We ran r²SCANh on YAu3 (Pmmn) and found that its E$_{form}$ is -0.75 eV/atom.
We ran vdW-DF-cx on rhombohedral Ni$_{3}$O$_{6}$Te (R3) and found that its spin moment per Ni atom is 1.46 Bohr magnetons. In experiments on Ni3O6Te (R3), the ordered moment is 2.03 μB (for Ni, neutron powder diffraction).
When Ba2ZnV2O8 (P21/c) is calculated with DFT (PBEsol), the lattice parameter along the a axis is 7.863 angstrom, the length of lattice vector b is 16.038 angstrom, the lattice parameter c is 6.134 angstrom and the β is 90.38 °.
We ran HSE06 with spin-orbit coupling on double perovskite AgBr$_{6}$Cs$_{2}$Tl (cell and ions relaxed in r2SCAN+rVV10) and found that its computed E$_{gap}$ is 0.00 eV. Measurements on AgBr6Cs2Tl (Fm-3m) find a band gap of 0.95 eV (double perovskite, direct, parity-forbidden transition).
When KIn(TeO3)2 (Pnma) is calculated with optB86b-vdW, the lattice parameter along the a axis is 13.223 angstrom, the length of lattice vector b is 5.905 angstrom and the lattice parameter c is 8.142 angstrom. As measured, it has a = 13.304, b = 5.834, c = 8.251 Å (298 K, diffraction, on the paper's own axes).
We ran BEEF-vdW on karrooite (MgO$_{5}$Ti$_{2}$) (Cmcm) and found that its E$_{form}$ is -3.02 eV/atom. As measured, it has a formation enthalpy of -2509.3 kJ/mol (298 K, solution calorimetry).
We ran r²SCANh on orthorhombic CaAl$_{2}$Si$_{2}$O$_{7}$(OH)$_{2}$·H$_{2}$O (Cmcm) and found that its lattice parameter along the a axis is 5.809 angstrom, its length of lattice vector b is 8.806 angstrom and its lattice parameter c is 13.108 angstrom. Measurements on it find a = 5.854, b = 8.797, c = 13.139 Å (diffraction, on the paper's own axes).
When ZnSc2S4 (Fd-3m) is calculated with revTPSS, the E$_{form}$ is -1.65 eV/atom.
We ran DD-RSH-CAM with spin-orbit coupling on olivine-type Cd2GeO4 (Pnma) (on the r2SCAN structure) and found that its computed minimum direct band gap is 4.29 eV.
When orthorhombic Bi$_{2}$O$_{5}$Sr$_{2}$ (Pnma) is calculated with HSE06 hybrid DFT, the lattice parameter along the a axis is 14.582 angstrom, the length of lattice vector b is 6.167 angstrom and the lattice parameter c is 7.677 angstrom. In the lab, it shows a = 14.307 Å (powder XRD, on the paper's own axes).
When palmierite-type Ba$_{3}$O$_{8}$V$_{2}$ is calculated with SCAN (remark: without LO-TO splitting), the highest-frequency Γ mode without LO–TO splitting is 877 cm-1.
When η-AuSn4 (Ccce) is calculated with vdW-DF2, the V/N is 30.4 Å^3/atom. In experiments on AuSn4 (Aea2), the volume is 24.84 Å³/atom (diffraction).
We ran r²SCAN-L on L12 Rh$_{3}$Ta and found that its lattice parameter along the a axis is 3.889 angstrom. In experiments on it, a = 3.86 Å.
We ran optB88-vdW on tetragonal Ba$_{4}$Ga$_{4}$Se$_{12}$Sn (P-42$_{1}$c) and found that its computed minimum direct band gap is 1.23 eV. As measured, it has a band gap of 2.16 eV (tetragonal).
When scheelite-type CaMoO$_{4}$ (I4$_{1}$/a) is calculated with r²SCAN+rVV10, the G$_{iso}$ is 42.6 GPa, the E$_{iso}$ is 110 GPa, the orientation-averaged Poisson's ratio is 0.295, the elastic constant C$_{11}$ is 160 GPa, the elastic constant C$_{12}$ is 71.2 GPa and the elastic constant C$_{13}$ is 52.4 GPa. In the lab, it shows a shear modulus of 40 GPa (tetragonal, single crystal, 298 K, Hill average of single-crystal constants, adiabatic, ultrasonic pulse), a Young's modulus of 103 GPa, a Poisson's ratio of 0.291 (293 K, Hill average from single-crystal elastic constants), a C11 of 144 GPa (single crystal, 293 K), a C12 of 64.8 GPa (single crystal, 293 K) and a C13 of 44.6 GPa (single crystal).
When orthorhombic IrSe$_{2}$ (Pnma) is calculated with PBE+D3, the E$_{form}$ is -0.34 eV/atom.